DFT results

We ran DFT-HSE06 on Bi2ScAlO6 in No. 148 and found that its calculated smallest valence-to-conduction band gap at the same k-point is 3.835 eV.
When BaNi3 in R-3m is calculated with PET-OMat-S (machine-learned potential), the frequency of the lowest Γ-point optical mode (negative values denote imaginary frequencies) is 50.46 1/cm.
We ran DFT-HSE06 on Sr2SnO4 in P21/m (at 4 GPa) and found that its calculated E_gap is 4.25 eV. Experimentally, Sr2SnO4 (Cmce) at ambient pressure has an optical gap of 4.6 eV (roughly, at an unstated temperature, by optical absorption).
We ran DFT-HSE06 on Ba2LaRuO6 in No. 148 (-1% [0001] uniaxial strain) (remark: not the ground state) and found that its volume per atom is 15.5 Å³/atom. Measurements on unstrained Ba2LaRuO6 (P-1) find a volume of 15.59 Å³/atom (diffraction).
When Sc2TiAuC in No. 123 (pressurized to 4 GPa) is calculated with DFT-HSE06, the frequency of the lowest Γ-point optical mode (negative values denote imaginary frequencies) is 100.7 1/cm.
When 2H-WS2 in P63/mmc (-1% biaxial strain in the (0001) plane) is calculated with HSE06+D3(BJ), the calculated smallest valence-to-conduction band gap at the same k-point is 2.411 eV. Experiment gives WS2 (P63/mmc) a smallest direct gap of 1.97 eV (roughly, as the A exciton's energy, at an unstated temperature, by spectroscopic ellipsometry, on exfoliated multilayer flakes).
We ran DFT (LDA) on In2O3 in No. 194 and found that its calculated E_gap is 0.61 eV. In the lab, In2O3 (bixbyite, Ia-3) shows a band gap of 2.9 eV.
We ran DFT-r2SCAN on LaNi3Cu2 in No. 191 (-1.2% biaxial strain parallel to (0001)) and found that its volume per atom is 14.2 Å³/atom.